Q: What does HSE06 give for Ta2WTi (Fm-3m) (on the lattice of Ta2WCu)?
A: The computed band gap E_g is 0.0 eV.

Task: estimate the r²SCAN+D3(BJ) result for Lu2TiNbGe2 (P-4m2, no. 115).
Answer: computed band gap E_g 0.0 eV

Task: estimate the r²SCAN-L result for ScHf2N2 (Immm) (on the lattice of ScTi2N2).
Answer: computed band gap E_g 0.0 eV

Q: What does HISS give for Pd2CdCu3 (P4/mmm, no. 123)?
A: The computed band gap E_g is 0.0 eV.

Task: estimate the r2SCAN result for CsNO3 (R32, no. 155).
Answer: computed band gap E_g 3.6 eV

Task: estimate the HSE06 result for YNiAuZn (R3m).
Answer: computed band gap E_g 0.0 eV

Task: estimate the SCAN result for HfTiW4 (F-43m, no. 216).
Answer: computed band gap E_g 0.0 eV

Task: estimate the HSE06 result for LaRuRhAs2 (I-4m2, no. 119).
Answer: computed band gap E_g 0.0 eV

Q: What does optB86b-vdW give for InB4PSbAs3 (P1, no. 1)?
A: The computed band gap E_g is 0.9 eV.

Task: estimate the HSE12s result for Li2MgIn (Fm-3m, no. 225).
Answer: computed band gap E_g 0.0 eV

Task: estimate the AM05 result for SnCd3S2Se2 (R3m, no. 160).
Answer: computed band gap E_g 0.0 eV

Task: estimate the HSE06 result for TiZrW2N4 (Amm2, no. 38) (on the lattice of TiNbW2N4).
Answer: computed band gap E_g 0.0 eV

Task: estimate the HSE06 result for MgZrAuPd (F-43m, no. 216).
Answer: computed band gap E_g 0.0 eV

Q: What does HSE06 give for KO8 (I4mm)?
A: The computed band gap E_g is 0.0 eV.

Task: estimate the LMBJ result for wurtzite BN (-1.2% uniaxial strain along [1-100]).
Answer: computed band gap E_g 6.7 eV
When unstrained BN (phase not stated) is measured, the band gap is 6.4 eV (300 K, indirect).

Task: estimate the r²SCAN+rVV10 result for ScAl2CNO (R-3m, no. 166) (-3% uniaxial strain along [11-20]).
Answer: computed band gap E_g 0.0 eV

Task: estimate the HSE06 result for NbV4Ge (Cmmm).
Answer: computed band gap E_g 0.0 eV

Task: estimate the r2SCAN result for β-MoB2 (R-3m) (at 5 GPa).
Answer: computed band gap E_g 0.0 eV
Measurements on MoB2 (hexagonal, P6/mmm) at ambient pressure find a band gap of 0 eV (metallic, no gap).

Task: estimate the HSE06+D3(BJ) result for InGa2TeSe2 (P3m1, no. 156) (+2.4% biaxial strain in the (0001) plane).
Answer: computed band gap E_g 0.5 eV

Task: estimate the HSE06 result for In3GaP4 (P-4m2, no. 115).
Answer: computed band gap E_g 1.5 eV
As measured, In0.75Ga0.25P (P63mc) has a band gap of 1.6 eV (nanostructure, 10 K, photoluminescence assigned to band-to-band emission).

Q: What does MS2 give for SnSe (I4/mmm) (at 2 GPa)?
A: The computed band gap E_g is 0.0 eV.
Experiment gives SnSe (Pnma) at ambient pressure a band gap of 0.9 eV (approximate).

Q: What does SCAN0 give for GaAlN2 (P4/nmm, no. 129)?
A: The computed band gap E_g is 4.5 eV.

Task: estimate the HSE06 result for Cu2HgGeS2Te2 (C2, no. 5) (+2% biaxial strain in the (010) plane, other dimensions held).
Answer: computed band gap E_g 0.7 eV

Q: What does LDA (VWN) give for K2MgCdP2 (P-4m2)?
A: The computed band gap E_g is 0.8 eV.

Task: estimate the HSE06 result for GaSiO3 (P-31m, no. 162).
Answer: computed band gap E_g 5.5 eV

Task: estimate the HISS result for SrAg2PbCl6 (R-3, no. 148).
Answer: computed band gap E_g 5.1 eV

Task: estimate the LDA result for KNa2Au3Sb2 (R-3m, no. 166) (remark: doubtful: the gap is so narrow that the bands may be crossed or inverted).
Answer: computed band gap E_g 0.1 eV

Q: What does LAK give for WNbMoAl (P4mm)?
A: The computed band gap E_g is 0.0 eV.

Q: What does HSE06 give for Cd3Hg3SeTe5 (Pmm2, no. 25)?
A: The computed band gap E_g is 0.6 eV.

Q: What does HISS give for Cs2V2Br5Cl (Amm2, no. 38) (remark: not the ground state)?
A: The computed band gap E_g is 4.7 eV.

Q: What does PBE0 give for Cs2Mg2Au2SeS3 (Cm)?
A: The computed band gap E_g is 3.7 eV.

Task: estimate the r²SCAN+rVV10 result for NbCo5 (Cmmm, no. 65).
Answer: computed band gap E_g 0.0 eV